LDA (VWN) predicts that a Cd_Pt center (site 2 of 2) in D024 TiPt3 (dopant: Cd, 8.33%) has a mean density of states in a window of roughly ±0.4 eV centred on E_F of 0.699 states/eV per atom.
r²SCAN predicts that a thin film exposing the (100) face of Rh3Sn4 (roughly 12 Å in thickness, outermost Rh sites occupied by Ni) has a work function of 4.23 eV.
r²SCAN+SOC predicts that ordered Si0.5Sn0.5(001) surface [I213, No. 199] (H-terminated 3.6 Å slab) (remark: doubtful: it includes the strain energy of another functional's geometry) has an E_surf with the bulk solid and H2 molecules as reference states of 0.057 J/m2.
In the lab, ZrTe3 (P21/m) shows a volume of 28.95 Å³/atom (293 K, diffraction). r²SCAN+D3(BJ) predicts that ZrTe3 [P21/m, No. 11] has a volume per atom of 29.6 Å^3/atom.
HSE gives Au5Ag2In6Sb2 [P1, No. 1] a mean density of states in a window of roughly ±0.4 eV centred on E_F of 0.265 states/eV per atom.
rVV10 gives a sheet of Hf2TiTe6 [R-3] (1 layer) (remark: doubtful: the k-mesh, or the interpolation on it, may be too coarse) a mean density of states in a window of roughly ±0.2 eV centred on E_F of 0.465 states/eV per atom.
r²SCAN predicts that MgGa11B3N3P12 [Cm, No. 8] has a lattice constant a of 6.222 Å, a unit-cell parameter b of 10.77 Å and a c-axis lattice parameter of 15.11 Å.
HSE gives Pd2Au3Sn2(100) surface [C2/m, No. 12] (film thickness 13.8 Å) a mean density of states in a window of roughly ±0.2 eV centred on E_F of 0.207 states/eV per atom.
GGA-PBEsol gives a Rh_Mg^{0} center in ordered Mg0.25Zn0.75Rh [R-3m, No. 166] (32 atoms per supercell) a mean density of states in a window of roughly ±0.4 eV centred on E_F of 0.847 states/eV per atom.
HISS gives BiSbSSe2 [P2/m] (remark: doubtful: it includes the strain energy of another functional's geometry) an alloy formation enthalpy from the R-3m parent compounds Bi2SSe2 and Sb2SSe2 of -0.256 meV atom⁻¹.
HSE gives a Bi_Sn center in SnGe2Si9 [Cm, No. 8] (on 1 of 4 sublattice sites) a theoretical HOMO-LUMO energy gap ΔE_HL of 0.000 eV.
GGA-PBEsol gives Ti2VO6(010) surface [Pnnm, No. 58] (film thickness 9.9 Å) a work function of 5.08 eV.